Calculated properties

r²SCAN predicts that a free-standing 2D crystal of S4SnZr (No. 10) (1 ML) has a computed Eg of 0.64 eV.

r2SCAN+D3(BJ) predicts that a free-standing 2D crystal of tolbachite (copper dichloride) (3 layers thick) has a computed Eg of 0.71 eV.

rSCAN gives the (100) surface plane of Al2NbRu (No. 119) (3.9 Å thick layer) a computed Eg of 0.00 eV.

PBEsol predicts that ZrNiSi2 (Pmn21) has a computed Eg of 0.00 eV.

PBE gives the (11-20) surface plane of AgGaO2 (silver gallate) (No. 156) (7.7 Å thick layer) a computed Eg of 0.86 eV. In the lab, bulk AgGaO2 (β, cristobalite type) shows a band gap of 2.18 eV.

PBEsol predicts that the (010) surface of beta-Ag2Te (P21/c) (8.8 Å film) has a computed Eg of 0.00 eV. Experimentally, bulk Ag2Te (P21/c) has a band gap of 0.06 eV.

PBEsol gives a (0001)-cut slab of Co2Fe (thickness ≈ 12 Å, indexed as {111} in the underlying cubic cell, Pd substituted for the outermost Co) a computed Eg of 0.00 eV.

PBE predicts that CuPt-ordered AlGaAs2 (R3m) has a computed Eg of 0.84 eV.

HSE06@PBE gives molybdomenite (lead(II) selenite) a computed Eg of 3.93 eV. In the lab, it shows a band gap of 3.17 eV.

revPBE gives NiTe2Zr6 (No. 189) a computed Eg of 0.00 eV.

PBE0@PBE predicts that the (010) surface plane of Ta2O5 (ditantalum pentoxide) (No. 59) (6.5 Å thick layer) has a computed Eg of 4.46 eV. Experimentally, bulk Ta2O5 (phase not stated) has a band gap of 4.2 eV (300 K).

HSE06 predicts that Na8TiSn3O12 (C2) has a computed Eg of 4.49 eV.

PBEsol predicts that the (001) surface plane of OSSn (No. 198) (11.5 Å thick layer) has a computed Eg of 1.00 eV.

RPBE predicts that a (110) film of AlSb (about 9 Å thick) has a computed Eg of 0.74 eV.

HSE06@PBE predicts that AlGa3N4 (Amm2) has a computed Eg of 3.53 eV. In the lab, Al0.25Ga0.75N (alloy) shows an optical gap of 4.2 eV (film, nanostructure, 10 K, approximate absorption edge, waveguide layer in GaN quantum dot heterostructure, photoluminescence excitation).

LDA predicts that a free-standing 2D crystal of HSi3 (Cl substitution at the outermost H sites) has a computed Eg of 0.79 eV.

PBEsol predicts that the (010) surface plane of AgAu2Pt3 (No. 38) (4.2 Å thick layer) has a computed Eg of 0.00 eV.

HSEsol predicts that a sheet of BiSb5Te9 (Cm) (1 layer) has a computed Eg of 1.01 eV.

PBEsol gives the (110) surface plane of W (wolfram) (13.5 Å thick layer) a computed Eg of 0.00 eV. In the lab, bulk W (Im-3m) shows a band gap of 0 eV (a metal, no gap).

HSE06 gives a free-standing 2D crystal of MoS4W (No. 51) (2 layers thick) a computed Eg of 1.82 eV. In the lab, MoS4W (alloy, P63/mmc) shows an optical gap of 1.87 eV (1 layer, reflectance contrast at room temperature).

HSE06@PBE predicts that the (100) surface plane of ZnSnO3 (zinc tin trioxide) (No. 12) (12.6 Å thick layer) has a computed Eg of 2.26 eV. As measured, bulk ZnSnO3 (R-3) has a band gap of 3.7 eV (powder, optical absorption).

PBE gives the (010) surface plane of Ge3Si2Sn (No. 44) (18.4 Å slab, dangling bonds saturated with H) a computed Eg of 0.41 eV.

LDA gives the (10-10) surface plane of LaNiZn (No. 189) (12.6 Å thick layer) a computed Eg of 0.00 eV.

HSE06@PBE predicts that HfPtS4 (No. 10) (remark: doubtful: the cell's symmetry or starting geometry may have kept it from a lower structure) has a computed Eg of 1.34 eV.